Simulation summary

PBE gives 1T-hafnium diselenide (P-3m1) a theoretical direct gap E_g,dir of 1.386 eV. Experiment gives HfSe2 (P-3m1) a smallest direct gap of 2.02 eV (1T, reflectivity).
PBEsol predicts that LiLa3Ag4 (Im-3m) has a density of 7.210 g/cc, a mean distance to the closest neighbouring atom of 3.174 Å, a cell length a of 7.330 Å, a mean interatomic distance between lithium and its 8 nearest neighbouring atoms of 3.174 Å and a mean interatomic distance between lanthanum and its 8 nearest neighbouring atoms of 3.174 Å.
optB88-vdW gives neutral interstitial C (C_i) in monoclinic CIY (C2/m) (24-atom supercell, elemental reference states) (remark: doubtful: it includes the strain energy of another functional's geometry) a formation energy E_f of 2.11 eV.
PBE gives tetragonal ordered Al0.5Ga0.5P (P-4m2) a K_0 of 81 GPa.
PBE predicts that a neutral O-site vacancy (V_O) (site 4 of 4) in monoclinic LaO8Ta2Y (P2) (24 atoms/cell) has an average outward breathing displacement of the defect's nearest neighbours of -0.035 Å and a maximum atomic displacement in the host lattice of 0.161 Å.
HSE06 gives orthorhombic HfO8Ti2Zr (C222) a theoretical E_g of 3.69 eV.
PBE gives the (100) surface of monoclinic AsCoP (P2_1) (d_slab = 10.4 Å) an E_vac − E_F of 4.94 eV.
PBE predicts that a film, in (111) orientation, of AuBi2 (t ≈ 8 Å, outermost Bi atoms replaced with Sn) has a mean distance to the closest neighbouring atom of 3.026 Å, a separation of the outermost nuclei along the surface normal of 5.946 Å and a nearest-neighbor distance between a substituted site and the rest of the film of 3.045 Å.
PBE0@PBE predicts that monoclinic ClKO3 (P2_1/m) has a theoretical direct gap E_g,dir of 8.026 eV. In the lab, it shows a band gap of 8.0 eV (reflection and photoemission yield spectra).
rev-vdW-DF2 gives a two-dimensional crystal of graphite (carbon) (P6_3/mmc) (2 layers thick) an energy of cleavage of 0.42 J/m^2.
PET-OMat-S (machine-learned potential) predicts that the (110) surface of chalcopyrite copper gallium diselenide (I-42d) (d_slab = 5.9 Å) has a surface energy of 0.30 J/m^2.
r2SCAN gives a neutral O vacancy in Ba2LaTaO6 (R-3) (30-atom cell) an average outward breathing displacement of the defect's nearest neighbours of 0.008 Å and a maximum atomic displacement in the host lattice of 0.150 Å.
LDA gives monoclinic CoNiSi4Zr2 (Pm) (remark: doubtful: it includes the strain energy of another functional's geometry) a heat of formation of -0.62 eV/atom.
r2SCAN gives a neutral Ge-on-Si antisite (Ge_Si) (site 4 of 6) in monoclinic CGeSi2 (Cm) (36-atom supercell, elemental reference states) (remark: doubtful: it includes the strain energy of another functional's geometry) a formation energy E_f of 0.38 eV.
PBE predicts that the (010) surface of monoclinic GeN4Si2 (P2_1/m) (d_slab = 5.9 Å) has a theoretical direct gap E_g,dir of 1.691 eV.
PBEsol gives Si substituting for As (Si_As) in cubic ordered AlSb0.25As0.75 (P-43m) (sublattice concentration 1/12) a cell length a of 5.804 Å, a mean distance between the dopant and its 4 nearest neighbours of 2.443 Å and a relative change in volume per atom of 0.008 %.
vdW-DF-C09 gives the (100) surface of tetragonal LiFeAs (lithium iron arsenide) (P4/nmm) (d_slab = 3.8 Å) an E_vac − E_F of 4.10 eV.
r²SCAN+D3(BJ)-ATM gives the (110) surface of argutite (germanium dioxide) (d_slab = 15.7 Å) an electron affinity χ of 5.92 eV.
MACE-MPA-0 (machine-learned potential) gives the (110) surface of zinc-blende CdS (F-43m) (8.4 Å film) a surface energy of 0.32 J/m^2.
optB88-vdW gives the (100) surface of monoclinic Cd2HgMg2Se4Te (C2) (d_slab = 19.4 Å) (remark: doubtful: the cells may differ in a second way, such as a distortion that only some of them made, so their differences needn't come from the stated change) a theoretical direct gap E_g,dir of 0.852 eV.
HSE06@PBE gives the (100) surface of monoclinic Ag2AlAs2GaI2 (C2) (d_slab = 12.3 Å) an electron affinity χ of 3.85 eV.
r2SCAN gives YScAl2O6 (Imm2) a mean interatomic distance between scandium and its 5 nearest neighbouring atoms of 2.157 Å.
PBEsol gives HfTa3 (Cmmm) a cell length a of 3.303 Å, a lattice parameter b of 4.738 Å, a unit-cell edge length c of 9.474 Å, a density of 16.16 g/cc, a mean distance to the closest neighbouring atom of 2.823 Å and a shortest interatomic distance of 2.802 Å.
r2SCAN predicts that the (100) surface of monoclinic Mo3NbW2 (C2/m) (d_slab = 14.2 Å) has a mean distance to the closest neighbouring atom of 2.679 Å, a separation of the film's two opposite outermost atomic planes of 12.55 Å and a shortest interatomic distance of 2.558 Å.
r2SCAN predicts that a neutral Te-on-Cd antisite (Te_Cd) in orthorhombic AgAlCd2Te4 (Pmm2) (32 atoms/cell) (remark: doubtful: the average over energy may be far from the value at the Fermi level itself, and can even change the other way) has a density of states N(E) averaged over approximately E_F ± 0.4 eV of 0.024 states/eV per atom.
PBEsol predicts that a neutral S vacancy in Rb4GeS4 (P-43m) (36-atom cell, from the pure elements) has a formation energy E_f of 1.83 eV.
PBE0 gives Pb substituting for Ga (Pb_Ga) in rhombohedral ordered In0.5Ga0.5N (R3m) (sublattice concentration 1/7) (remark: doubtful: the moment doesn't fit the electron count, so bands are partly filled on this k-mesh) a theoretical widest gap in the density of states around E_F of 0.299 eV, a theoretical HOMO-LUMO gap of 0.000 eV, a net spin magnetic moment per cell of 0.750 μ_B and a maximum local spin moment of 0.146 μ_B. Measurements on In0.5Ga0.5N (alloy, wurtzite, P63mc) find a band gap of 1.75 eV (film, 295 K, optical absorption).
PET-OMat-S (machine-learned potential) predicts that the (11-20) surface of trigonal Si2Sn (P3m1) (film thickness: 4.1 Å, termination: H) has a γ (relative to bulk and molecular H2) of 0.102 J/m^2.
PBE gives fergusonite yttrium tantalate (C2/c) a cell length a of 7.008 Å, a lattice parameter b of 11.05 Å, a unit-cell edge length c of 5.087 Å, a density of 7.399 g/cc, a mean distance to the closest neighbouring atom of 1.977 Å and a conventional unit-cell parameter β of 130.5 °. In experiments on it, b = 10.931 Å (powder X-ray diffraction, on the paper's own axes). In experiments on YTaO4 (phase not stated), the density is 7.5 g/cm³ (Nb-activated phosphor).
PBE gives YScAl4N6 (Cm) a K_0 of 168 GPa.
PET-MAD-S 1.6 (machine-learned potential) gives orthorhombic CaCu4Zn (Cmmm) a K_0 of 89 GPa.
SCAN predicts that ScTaO4 (I41md) (remark: doubtful: it includes the strain energy of another functional's geometry) has a heat of formation of -3.49 eV/atom.